Calculated properties

Task: estimate the r²SCAN+D3(BJ) result for ordered W0.2Mo0.8S0.8Se1.2 (Cm, No. 8).
Answer: hole mass (harmonic mean over directions) 0.836 m_e

Task: estimate the r²SCAN+D3(BJ) result for Cu2VSe4 (P-42m).
Answer: density of states within about 0.4 eV of the Fermi level 0.634 states/eV per atom

Q: What does OFR2 give for La2Pd4InSi3 (P-4m2, No. 115)?
A: The density of states within about 0.4 eV of the Fermi level is 0.565 states/eV per atom.

Task: estimate the HSE06 result for a phosphorus atom occupying a sulfur lattice site (site 1 of 2) in Pb7S3Se4 (C2/m, No. 12) (sublattice concentration 1/9).
Answer: calculated widest gap near the Fermi level 0.559 eV and calculated gap between filled and empty levels 0.000 eV

Q: What does v2-sregTM give for a neutral Al vacancy (site 1 of 3) in MnAl5 (P6322) (36-atom cell)?
A: The density of states within about 0.4 eV of the Fermi level is 0.355 states/eV per atom, the spin polarisation near the Fermi level is 0.65 %, the net spin moment of the cell is 3.412 μB and the largest spin moment on one atom is 1.029 μB.

Q: What does GFN1-xTB (tight binding) give for Zr3Se2 (Fmmm, No. 69) (remark: doubtful: it relaxed to a cell whose proportions differ from the given one's by over 8%)?
A: The volume is 24.1 Å³ per atom.

Task: estimate the r2SCAN result for a CrNi4(100) slab (I4/m, No. 87) (thickness t = 8.3 Å) (remark: doubtful).
Answer: mean distance to the nearest neighbour 2.383 Å, distance between the film's outermost nuclei 7.529 Å and shortest distance between two atoms 2.351 Å

Task: estimate the r2SCAN result for a sulfur atom occupying an oxygen lattice site in CuBiO2 (Immm, No. 71) (sublattice concentration 1/16).
Answer: lattice constant a 4.051 Å, lattice constant b 6.015 Å, lattice constant c 11.29 Å, mean distance from the doped site to its nearest neighbour 2.051 Å and change in volume per atom 4.305 %

Task: estimate the PBEsol result for a chromium atom occupying an iron lattice site in EuFe2Si2 (I4/mmm, No. 139) (sublattice concentration 1/10).
Answer: substitution energy 1.07 eV

Task: estimate the HSE06 result for LuCu2O4 (I41/a).
Answer: net magnetic moment 0.14 μB per atom

Task: estimate the HSE06 result for a Sr2Cu2ZnO2S2(100) slab (I4/mmm, No. 139) (thickness t = 4.0 Å).
Answer: mean distance to the nearest neighbour 2.209 Å, distance between the film's outermost nuclei 5.799 Å and shortest distance between two atoms 2.002 Å

Task: estimate the rVV10 result for a sheet of SiSe2 (P-4m2) (2 layers).
Answer: ionization potential 4.89 eV

Q: What does HSE06 give for Au3In (Pmmn) (remark: doubtful: it includes the strain energy of another functional's geometry)?
A: The formation energy is -0.15 eV per atom.

Task: estimate the rVV10 result for a UMoC2(001) slab (Pnma, No. 62) (thickness t = 5.5 Å) (remark: doubtful: it includes the strain energy of another functional's geometry).
Answer: surface energy 3.16 J/m²

Q: What does vdW-DF2 give for In7PbO12 (P1, No. 1) (pair in the close arrangement) (remark: doubtful: it includes the strain energy of another functional's geometry)?
A: The interaction energy of the pair (negative for attraction) is -0.076 eV.

Task: estimate the BEEF-vdW result for a Ca3CuN2O(110) slab (P4/mmm, No. 123) (thickness t = 12.3 Å) (remark: doubtful: it includes the strain energy of another functional's geometry).
Answer: surface energy 0.66 J/m²

Q: What does PBEsol give for Mg2PbSe2Te (Cmc21)?
A: The hole mass (harmonic mean over directions) is 1.154 m_e, the shear modulus (Hill average) is 7.74 GPa, the Young's modulus (Hill average) is 21.69 GPa, the Poisson's ratio (Hill average) is 0.401, the longitudinal speed of sound in a polycrystal is 3.125 km/s and the transverse speed of sound in a polycrystal is 1.268 km/s.

Task: estimate the PBEsol result for CdHg5Te6 (P31m, No. 157).
Answer: shear modulus (Hill average) 13.56 GPa, Young's modulus (Hill average) 36.69 GPa, highest zone-centre vibration of the computed cell 147.9 cm⁻¹, energy of mixing from CdTe and HgTe in the P63mc structure 2.055 meV/atom, Poisson's ratio (Hill average) 0.352 and longitudinal speed of sound in a polycrystal 2.812 km/s

Q: What does r²SCAN+SOC give for RbUAuSe3 (Cmcm, No. 63)?
A: The net magnetic moment is 0.32 μB per atom.

Q: What does optB88-vdW give for a silver atom occupying a rhodium lattice site in HfZrMoRh (P4mm, No. 99) (sublattice concentration 1/8)?
A: The density of states within about 0.4 eV of the Fermi level is 0.784 states/eV per atom.

Q: What does PBEsol+D3(BJ) give for a Cd3S2Te(100) slab (Imm2, No. 44) (thickness t = 4.3 Å)?
A: The electron affinity is 3.51 eV.

Task: estimate the LDA result for a BaPtZn3(100) slab (I4mm, No. 107) (thickness t = 6.6 Å).
Answer: work function 2.76 eV

Q: What does PBEsol give for PbCd3S4 (Cm)?
A: The formation energy is -0.54 eV per atom.

Q: What does r2SCAN give for a sulfur atom occupying an oxygen lattice site (next to 2 Sn and 2 Zn) in Zn4HfSnO8 (P2/m, No. 10) (sublattice concentration 1/16)?
A: The substitution energy is 2.90 eV.

Task: estimate the mBEEF result for a neutral K vacancy (14-fold site) in K5AgO2Cl2 (Cmmm) (30-atom cell, from the pure elements) (remark: doubtful: it includes the strain energy of another functional's geometry).
Answer: formation energy 2.00 eV

Q: What does r2SCAN give for a neutral oxygen vacancy in Ba3SiO (Imma, No. 74) (supercell of 30 atoms) (remark: doubtful: the moment doesn't fit the electron count, so bands are partly filled on this k-mesh)?
A: The calculated widest gap near the Fermi level is 0.278 eV and the calculated gap between filled and empty levels is 0.000 eV.
Experimentally, undoped Ba3SiO (orthorhombic inverse perovskite, Pnma) has a band gap of 0.62 eV (ceramic, 300 K, diffuse reflectance).

Task: estimate the PBEsol result for a TiCoSn(11-20) slab (P63/mmc, No. 194) (thickness t = 8.8 Å).
Answer: work function 4.61 eV

Q: What does HSE06 give for a V3Cr5(110) slab (P4/mmm, No. 123) (thickness t = 8.1 Å)?
A: The density of states within about 0.2 eV of the Fermi level is 0.622 states/eV per atom.

Task: estimate the PBEsol+SOC result for a (001) film of La5P4As (about 11 Å thick ({110} on the underlying cubic axes), with Sc for the outermost La).
Answer: work function 4.39 eV

Q: What does PBEsol give for a (110) film of PtGe2 (thickness ≈ 11 Å, Pd substituted for the outermost Pt)?
A: The work function is 4.66 eV.

Q: What does HSE06 give for a B2 VTc(110) slab (thickness t = 8.5 Å)?
A: The calculated band gap is 0.00 eV.

Task: estimate the HSE06 result for ordered Mg1.5Zn1.5PdAu2 (Imm2, No. 44).
Answer: formation energy -0.56 eV per atom